Compound	Symmetry	Case	Method	Result	expt.
BaMnO3	Pm-3m	-	GGA-PBE	density ρ 6.597 g/cc; mean nearest-neighbour distance 2.125 angstrom; lattice constant a 3.925 angstrom; average of the 8 shortest interatomic distances from the Ba site 2.776 angstrom	BaMnO3 (β, hexagonal, P63/mmc): density = 6.07 g/cm³ (pycnometry)
triclinic InAl$_{2}$GaAs$_{3}$Sb	P1, #1	54% unlike-species pairs, P1 ordering	r²SCAN	relative energy vs. the Cm ordering with 54% heteroatomic pairs -5.364 meV atom⁻¹	-
CoFe	R-3m	at 7.5 GPa	GGA-PBE	near-Fermi-level density of states (DOS, window half-width ≈ 0.2 eV) 1.171 states/eV per atom; Fermi velocity averaged over the Fermi surface 2.806 10⁵ m/s; spin polarisation of the electronic states near the Fermi level -41.26 %; maximum local spin moment 2.368 μB; enthalpy difference with respect to the CsCl-type structure 114.9 meV atom⁻¹	Fe0.5Co0.5 (alloy) at ambient pressure: ordered moment = 2.9 μB (for Fe, neutron diffraction)
monoclinic ordered Hf$_{0.5}$Ti$_{0.5}$Si	P2$_{1}$/m, #11	-2.4% [100] uniaxial strain	GGA-PBEsol	calculated bandgap 0.0 eV	-
Tl2Al5	C2/m	-	GGA-PBEsol	average volume per atom 21 A^3/atom	-
B2 RuAl	Pm-3m	-	GGA-PBE	near-Fermi-level density of states (DOS, window half-width ≈ 0.2 eV) 0.819 states/eV per atom; Fermi velocity averaged over the Fermi surface 5.416 10⁵ m/s; Voigt–Reuss–Hill shear modulus 106.2 GPa; Young's modulus E in the Hill approximation 271.4 GPa; stiffness matrix element C11 313.4 GPa; stiffness matrix element C12 148.7 GPa	shear modulus = 106 GPa (polycrystal, experimental column of Table 8), Young's modulus = 271 GPa (polycrystal, experimental column of Table 8)
trigonal AuCuSn$_{2}$	P$\bar{3}$m1, #164	-	GGA-PBE	bulk modulus K 76 GPa	-
orthorhombic Fe$_{4}$Co$_{3}$Pt	Cmmm, #65	-	EAM (force field)	average volume per atom 11 A^3/atom	-